r²SCAN gives Ag₄GeO₄ [#86] an energy of formation of -0.72 eV/atom.
r2SCAN+rVV10 predicts that NbNi₈ [#139] has an energy of formation of -0.10 eV/atom.
r²SCAN predicts that K2ThS3 [C2/m] has an energy of formation of -1.99 eV/atom.
r2SCAN+rVV10 predicts that antiperovskite Sr₃GeO [#62] has an energy of formation of -1.64 eV/atom.
r2SCAN+rVV10 gives Mg2CdSeS2 [Cmc21] an energy of formation of -1.32 eV/atom.
r2SCAN+rVV10 predicts that ordered AlSb₀.₅P₀.₅ [#122] has an energy of formation of -0.44 eV/atom.
r²SCAN predicts that CoPtSn4 [P4/mmm] has an energy of formation of -0.20 eV/atom.
r²SCAN predicts that MgPd₂In₃ [#63] has an energy of formation of -0.51 eV/atom.
r²SCAN predicts that GeAsN₃ [#4] has an energy of formation of 0.30 eV/atom.
r²SCAN gives Sc₂Pt₃Ga₅ [#36] an energy of formation of -0.90 eV/atom.
r²SCAN predicts that ordered PmMg₁.₅Hg₁.₅ [#160] has an energy of formation of -0.46 eV/atom.
r2SCAN+rVV10 predicts that μ-Nb₆Co₇ has an energy of formation of -0.08 eV/atom.
r²SCAN gives Hf5Cu3 [P4/mmm] an energy of formation of -0.13 eV/atom.
r²SCAN predicts that Sc₂InTe [#166] has an energy of formation of -0.82 eV/atom.
HSEsol gives Sr₂Sb₂O₇ [#74] an energy of formation of -2.25 eV/atom.
r²SCAN predicts that Mo₁₂Co₁₇ [#160] has an energy of formation of 0.42 eV/atom.
r²SCAN predicts that Ba₂ZnSi₂O₇ [#15] has an energy of formation of -3.00 eV/atom.
GGA-PBEsol predicts that CaAuP [P63/mmc] has an energy of formation of -0.93 eV/atom.
HSE predicts that orthorhombic SrBi₂Nb₂O₉ has an energy of formation of -2.32 eV/atom.
r²SCAN gives Ru₃GaGe₂ [#123] an energy of formation of -0.28 eV/atom.
B3LYP predicts that CdZn2O3 [Cc] has an energy of formation of -1.47 eV/atom.
r2SCAN+rVV10 predicts that orthorhombic BiMnO₃ has an energy of formation of -1.74 eV/atom.
r2SCAN+rVV10 gives PrCu₂Sn₂ [#139] an energy of formation of -0.47 eV/atom.
r²SCAN predicts that V₂AlC MAX phase [#194] has an energy of formation of -0.57 eV/atom. Experimentally, it has a formation enthalpy of -188 kJ/mol, or -0.488 eV per atom (give or take 0.037, at 298 K, from a reaction's equilibrium temperature).
r²SCAN predicts that CaAu₃In₃ [#59] has an energy of formation of -0.51 eV/atom.
r²SCAN predicts that SmCo₉Si₄ [#140] has an energy of formation of -0.40 eV/atom.
r²SCAN gives La4Mg3Al [R-3m] an energy of formation of -0.19 eV/atom.
r²SCAN predicts that YAu2 [I4/mmm] has an energy of formation of -0.92 eV/atom. As measured, it has a formation enthalpy of -253.8 kJ/mol (high-temperature direct synthesis calorimetry).
rev-vdW-DF2 gives Th2Se2S [R-3m] an energy of formation of -1.74 eV/atom.
r2SCAN+rVV10 predicts that Ba₂Sn₃S₈ [#12] has an energy of formation of -1.10 eV/atom.
HSE gives CeU₃O₈ [#65] an energy of formation of -3.75 eV/atom.
r2SCAN+rVV10 predicts that IrSb₂ [#14] has an energy of formation of -0.43 eV/atom.